{"formula": "NaTlSSe", "sg": "I212121, no. 24", "xc": "r2SCAN meta-GGA", "density [g/cm³]": 4.711, "mean distance to the nearest neighbour [Å]": 2.635, "lattice constant a [Å]": 6.557, "lattice constant b [Å]": 6.692, "mean distance from Na to its 4 nearest neighbours [Å]": 2.826}
{"formula": "Cd5Mn3Se4Te4", "sg": "R3m, no. 160", "xc": "DFT (PBEsol)", "remark": "not the ground state", "density [g/cm³]": 5.450, "mean distance to the nearest neighbour [Å]": 2.643, "lattice constant a [Å]": 4.382, "lattice constant c [Å]": 85.36, "mean distance from the Mn site to its 4 nearest neighbours [Å]": 2.629}
{"formula": "CuIn", "sg": "P63/mmc", "xc": "r2SCAN meta-GGA", "density [g/cm³]": 7.964, "mean distance to the nearest neighbour [Å]": 2.585, "lattice constant a [Å]": 4.176, "lattice constant c [Å]": 4.925, "mean distance from the Cu site to its 8 nearest neighbours [Å]": 2.646}
{"formula": "Si2ZrTiO8", "sg": "Imm2, no. 44", "xc": "HSE06 hybrid DFT", "density [g/cm³]": 4.642, "mean distance to the nearest neighbour [Å]": 1.794, "lattice constant a [Å]": 6.180, "lattice constant b [Å]": 6.382, "lattice constant c [Å]": 5.864, "mean distance from the Si site to its 6 nearest neighbours [Å]": 1.825}
{"formula": "InSb3STe3Se2", "sg": "Cm, no. 8", "xc": "r²SCAN+D3(BJ)", "density [g/cm³]": 5.894, "mean distance to the nearest neighbour [Å]": 2.755, "lattice constant a [Å]": 19.88, "lattice constant b [Å]": 4.111, "lattice constant c [Å]": 7.313, "β of the conventional cell [°]": 96.83}
{"formula": "Hf4N", "sg": "Pm-3m, no. 221", "xc": "r2SCAN meta-GGA", "density [g/cm³]": 13.38, "mean distance to the nearest neighbour [Å]": 2.430, "lattice constant a [Å]": 4.487, "mean distance from the Hf site to its first shell of neighbours [Å]": 2.863}
{"formula": "Ti2CCl2", "sg": "P-3m1, no. 164", "xc": "rVV10", "density [g/cm³]": 3.765, "mean distance to the nearest neighbour [Å]": 2.312, "lattice constant a [Å]": 3.247, "lattice constant c [Å]": 8.630, "mean distance from the Ti site to its 6 nearest neighbours [Å]": 2.348, "lab value": "a = 3.228, c = 8.697 Å (powder XRD)"}
{"formula": "orthorhombic perovskite magnesium metatitanate", "sg": "Pnma, no. 62", "xc": "r2SCAN meta-GGA", "density [g/cm³]": 4.059, "mean distance to the nearest neighbour [Å]": 1.969, "lattice constant a [Å]": 5.272, "lattice constant b [Å]": 7.402, "lattice constant c [Å]": 5.039, "mean distance from the Mg site to its 8 nearest neighbours [Å]": 2.310, "lab value": "MgTiO3 (rhombohedral, R-3): density = 3.84 g/cm³"}
{"formula": "Ti3Se5Te", "sg": "P3m1, no. 156", "xc": "r²SCAN+D3(BJ)", "density [g/cm³]": 5.417, "mean distance to the nearest neighbour [Å]": 2.568, "lattice constant a [Å]": 3.565, "lattice constant c [Å]": 18.55, "mean distance from the Ti site to its 6 nearest neighbours [Å]": 2.582}
{"formula": "KBiTe2", "sg": "R-3m, no. 166", "xc": "r2SCAN meta-GGA", "density [g/cm³]": 5.610, "mean distance to the nearest neighbour [Å]": 3.263, "lattice constant a [Å]": 4.564, "lattice constant c [Å]": 24.77, "mean distance from the K site to its 6 nearest neighbours [Å]": 3.543}
{"formula": "Na2Fe2OS2", "sg": "I4/mmm, no. 139", "xc": "r2SCAN meta-GGA", "density [g/cm³]": 3.509, "mean distance to the nearest neighbour [Å]": 2.313, "lattice constant a [Å]": 4.005, "lattice constant c [Å]": 14.03, "mean distance from the S site to its 9 nearest neighbours [Å]": 2.789, "lab value": "a = 4.042, c = 14.073 Å (powder diffraction)"}
{"formula": "CaTa2O6 (calcium metatantalate)", "sg": "C2/m, no. 12", "xc": "r2SCAN meta-GGA", "density [g/cm³]": 6.636, "mean distance to the nearest neighbour [Å]": 1.928, "lattice constant a [Å]": 10.00, "lattice constant b [Å]": 3.823, "lattice constant c [Å]": 7.259, "β of the conventional cell [°]": 116.1}